Computed values

Crystal, Space group, System, Functional, Remark, Result, measured
Ca₂N₂F, "C2/c, #15", -1% biaxial strain in the (001) plane, PET-OMat-S (machine-learned potential), -, wavenumber of the lowest-lying optical phonon at the Brillouin zone centre (negative if imaginary) 126.5 1/cm, -
rutile PbO₂, -, +0.5% biaxial strain in the (110) plane, SG4, without LO-TO splitting, ω_max(Γ) 605 1/cm, unstrained PbO2 (P42/mnm): highest zone-centre phonon = 653 cm⁻¹ (Raman)
wurtzite GaSb, "P6₃mc, #186", -, r2SCAN, -, ΔHf -0.22 eV/atom, GaSb (F-43m): formation enthalpy = -41.86 kJ/mol (298 K)
SrIn2O4, P21, -, DSH, -, theoretical bandgap 4.07 eV, "SrIn2O4 (orthorhombic, Pnma): band gap = 3.67 eV (powder, diffuse reflectance)"
ordered Ba₂AuAs₀.₅P₀.₅, "P2/m, #10", -, PBEsol, -, atomic volume 35.3 Å3/atom, -
TaGe, "Cmcm, #63", on the lattice of HfGe, MS-B86bl, doubtful, ⟨vF⟩ 4.805 10⁵ m/s, -
MnInAl2, I4/mmm, -, HISS, doubtful, wavenumber of the lowest-lying optical phonon at the Brillouin zone centre (negative if imaginary) 102.7 1/cm, -
Y₂C₃N₆, "C2/m, #12", -, r2SCAN, -, electron band mass 0.80 m0, -
Ga2Al3N5, R3m, at 4 GPa, r2SCAN, -, atomic volume 10.6 Å3/atom, -
Cu₂HgSnSe₂Te₂, "Fmm2, #42", -, LDA, -, atomic volume 26.6 Å3/atom, -
KLaO₂, "P6₃/mmc, #194", -, WC, -, theoretical bandgap 3.79 eV, -
BSe, "R3̄m, #166", "+1.6% biaxial strain in the (0001) plane, other dimensions held", PET-MAD-S 1.6+D3(BJ) (machine-learned potential), without LO-TO splitting, ω_max(Γ) 1002 1/cm, -